Crystal & Space group & Theory & Volume [Å3/atom] & measured \\
\hline
Ta3Mo & I4/mmm & DFT (PBEsol) & 17.0 & - \\
orthorhombic ordered TiMo$_{0.5}$W$_{0.5}$Ag$_3$Al$_3$ & Fmmm & PET-OMAD-S (machine-learned potential) & 15.9 & - \\
Cr$_8$B$_3$C & P422 & SevenNet-l3i5 (machine-learned potential) & 9.3 & - \\
Sr2TiMoO6 & P4/mmm & DFT (r2SCAN) & 12.2 & - \\
Cs$_2$LiAgBr$_4$ & P4mm & hybrid DFT (HSE06) & 35.6 & - \\
Y2ScAg & P4/mmm & DFT (r2SCAN) & 26.6 & - \\
V$_3$CrFe$_{10}$ & Amm2 & MACE-MPA-0 (machine-learned potential) & 12.1 & - \\
Pd$_4$Au$_5$ & Immm & DFT (PBEsol) & 15.9 & - \\
In$_5$AlN$_3$As$_3$ & P31m & DFT (PBEsol) & 20.1 & - \\
TiPtAg & P2/m & EAM (force field) & 16.4 & - \\
strontium nitride hydride (Sr$_2$NH) & P$\bar{3}$m1 & DFT (PBEsol) & 19.0 & - \\
Zr$_2$Ti$_2$VN$_5$ & I4mm & DFT (PBEsol) & 10.3 & - \\
Mg2Si & Pnma & DFT (r2SCAN) & 19.5 & Mg2Si (Fm-3m): volume = 21.34 Å³/atom (diffraction) \\
La$_2$Zn$_2$SiGe & C222$_1$ & DFT (r2SCAN) & 22.7 & - \\
MnSn & P6/mmm & PET-OMat-S (machine-learned potential) & 18.5 & - \\
SrAg$_2$Al$_2$ & P4/nmm & DFT (PBEsol) & 21.4 & - \\